formula & symmetry & method & remark & result & measured \\
\hline
Ga₃VO₆ & Pbca & r2SCAN+U & - & max. atomic moment 1.48 μ_B; saturation magnetization 0.00 T; ferromagnetic stabilization energy relative to the lowest competing magnetic order -20 meV per magnetic atom & - \\
YRuClO₆ & Pc & r2SCAN+rVV10 & - & max. atomic moment 1.22 μ_B; saturation magnetization 0.07 T; abs(P(EF)) 64 %; ferromagnetic stabilization energy relative to the lowest competing magnetic order -112 meV per magnetic atom & - \\
Bi₂CuInO₆ & P1 & r2SCAN+rVV10 & - & max. atomic moment 0.63 μ_B; saturation magnetization 0.00 T & - \\
BaYNiO₄ & P2₁/m & r2SCAN+U & the magnetic order is undecided & max. atomic moment 1.53 μ_B; saturation magnetization 0.13 T; abs(P(EF)) 100 %; ferromagnetic stabilization energy relative to the lowest competing magnetic order 0.0 meV per magnetic atom & - \\
CaMnHf2Se6 & C2/m & r2SCAN & - & max. atomic moment 4.41 μ_B; saturation magnetization 0.00 T; ferromagnetic stabilization energy relative to the lowest competing magnetic order -2 meV per magnetic atom & - \\
Sr₂LaYFe₂Al₂O₁₁ & P4/mmm & r2SCAN+U & - & max. atomic moment 3.82 μ_B; saturation magnetization 0.00 T; ferromagnetic stabilization energy relative to the lowest competing magnetic order -325 meV per magnetic atom & - \\
TiVPd₂Si₂ & P2₁/m & r2SCAN & - & max. atomic moment 1.71 μ_B; saturation magnetization 0.00 T; abs(P(EF)) 0.00 %; ferromagnetic stabilization energy relative to the lowest competing magnetic order -65 meV per magnetic atom & - \\
RbCr₃O₈ & C2/m & r2SCAN & - & max. atomic moment 2.22 μ_B; saturation magnetization 0.00 T; ferromagnetic stabilization energy relative to the lowest competing magnetic order -13.1 meV per magnetic atom & - \\
Cu₃FeGaRh₃O₉ & P3m1 & r2SCAN+U+rVV10 & - & max. atomic moment 4.01 μ_B; ferromagnetic stabilization energy relative to the lowest competing magnetic order -14 meV per magnetic atom & - \\
hexagonal FeInO₃ & - & r2SCAN+U & - & max. atomic moment 3.84 μ_B; saturation magnetization 0.00 T; ferromagnetic stabilization energy relative to the lowest competing magnetic order -190 meV per magnetic atom & - \\
CoAgSnGe₂ & I4/mmm & r2SCAN & the magnetic order is undecided & max. atomic moment 0.24 μ_B; saturation magnetization 0.00 T; abs(P(EF)) 0.00 %; ferromagnetic stabilization energy relative to the lowest competing magnetic order -1 meV per magnetic atom & - \\
NiCoSnO5 & Cc & r2SCAN+U+rVV10 & the magnetic order is undecided & max. atomic moment 2.83 μ_B; saturation magnetization 0.00 T; ferromagnetic stabilization energy relative to the lowest competing magnetic order -32 meV per magnetic atom & - \\
AcFeGe₂ & Cmcm & r2SCAN & - & max. atomic moment 2.51 μ_B; saturation magnetization 0.00 T; abs(P(EF)) 0.00 %; ferromagnetic stabilization energy relative to the lowest competing magnetic order -49.8 meV per magnetic atom & - \\
CaMn₂GeN₄ & Pc & r2SCAN & the magnetic order is undecided & max. atomic moment 3.76 μ_B; saturation magnetization 0.19 T; abs(P(EF)) 60 %; ferromagnetic stabilization energy relative to the lowest competing magnetic order -115 meV per magnetic atom & - \\
copper chromite & Pnma & r2SCAN+U & - & max. atomic moment 2.43 μ_B; saturation magnetization 0.83 T; ferromagnetic stabilization energy relative to the lowest competing magnetic order -93.1 meV per magnetic atom & CuCr2O4 (Fddd): ordered moment = 2.61 μB (for Cr, 2 K, neutron powder diffraction); CuCr2O4 (spinel): saturation moment per atom = 0.103 μB (4 K) \\
Ti7MnAl24 & Pm-3m & r2SCAN & - & max. atomic moment 3.47 μ_B; saturation magnetization 0.11 T; abs(P(EF)) 2 %; ferromagnetic stabilization energy relative to the lowest competing magnetic order 44 meV per magnetic atom & - \\
Ag₄WTe₄ & P4̄3m & r2SCAN+rVV10 & - & max. atomic moment 1.43 μ_B; saturation magnetization 0.09 T; abs(P(EF)) 100 %; ferromagnetic stabilization energy relative to the lowest competing magnetic order 49 meV per magnetic atom & - \\
Nb5Co3 & P4/mmm & r2SCAN & - & max. atomic moment 1.70 μ_B; saturation magnetization 0.48 T; abs(P(EF)) 30 %; ferromagnetic stabilization energy relative to the lowest competing magnetic order 25 meV per magnetic atom & - \\
Tm₇Te & Cmcm & r2SCAN & 4f moments left out; the magnetic order is undecided & max. atomic moment 0.12 μ_B; saturation magnetization 0.01 T; abs(P(EF)) 11 %; ferromagnetic stabilization energy relative to the lowest competing magnetic order 3 meV per magnetic atom & - \\
ZrCoPd2 & Pbcm & r2SCAN & - & max. atomic moment 1.82 μ_B; saturation magnetization 0.00 T; abs(P(EF)) 0.00 %; ferromagnetic stabilization energy relative to the lowest competing magnetic order -10 meV per magnetic atom & - \\
MgMn₂ZnGe₂ & P4mm & r2SCAN & - & max. atomic moment 3.48 μ_B; saturation magnetization 0.00 T; abs(P(EF)) 0.00 %; ferromagnetic stabilization energy relative to the lowest competing magnetic order -81 meV per magnetic atom & - \\
gamma-LiV₂O₅ & - & r2SCAN+U & - & max. atomic moment 0.63 μ_B; saturation magnetization 0.00 T; ferromagnetic stabilization energy relative to the lowest competing magnetic order -5 meV per magnetic atom & - \\
Ti₅Si₂O & Immm & r2SCAN & - & max. atomic moment 0.39 μ_B; saturation magnetization 0.00 T; abs(P(EF)) 0.00 %; ferromagnetic stabilization energy relative to the lowest competing magnetic order -6 meV per magnetic atom & - \\
YMnInO₅ & P2₁/c & r2SCAN+U & the magnetic order is undecided & max. atomic moment 2.61 μ_B; saturation magnetization 0.37 T; ferromagnetic stabilization energy relative to the lowest competing magnetic order 0.0 meV per magnetic atom & - \\
CuCoO₂ & P4₂/mmc & r2SCAN+U & - & max. atomic moment 2.43 μ_B; saturation magnetization 0.00 T; ferromagnetic stabilization energy relative to the lowest competing magnetic order -36 meV per magnetic atom & - \\
Nb₂Mn₃Be & P6₃/mmc & r2SCAN & - & max. atomic moment 2.64 μ_B; saturation magnetization 0.00 T; abs(P(EF)) 0.00 %; ferromagnetic stabilization energy relative to the lowest competing magnetic order -179 meV per magnetic atom & - \\
NiW₂O₆ & P4₂/mnm & r2SCAN+U & - & max. atomic moment 1.67 μ_B; saturation magnetization 0.00 T; ferromagnetic stabilization energy relative to the lowest competing magnetic order -41 meV per magnetic atom & - \\
Ba₂CuTaTe₅ & C2/m & r2SCAN & the magnetic order is undecided & max. atomic moment 0.11 μ_B; saturation magnetization 0.00 T; abs(P(EF)) 5 %; ferromagnetic stabilization energy relative to the lowest competing magnetic order 0.0 meV per magnetic atom & - \\
Cu₂WO₅ & C2/m & r2SCAN+U & - & max. atomic moment 0.64 μ_B; saturation magnetization 0.00 T; ferromagnetic stabilization energy relative to the lowest competing magnetic order -12 meV per magnetic atom & - \\
LiCoBr2Cl & P-1 & r2SCAN+U & - & max. atomic moment 2.67 μ_B; saturation magnetization 0.00 T; ferromagnetic stabilization energy relative to the lowest competing magnetic order -1.9 meV per magnetic atom & - \\
Li₂NiGeO₄ & Imma & r2SCAN+U & - & max. atomic moment 1.65 μ_B; saturation magnetization 0.00 T; ferromagnetic stabilization energy relative to the lowest competing magnetic order -122 meV per magnetic atom & - \\
Fe₃Pd₅ & Cmmm & r2SCAN & - & max. atomic moment 3.44 μ_B; saturation magnetization 1.20 T; abs(P(EF)) 56 %; ferromagnetic stabilization energy relative to the lowest competing magnetic order 24 meV per magnetic atom & - \\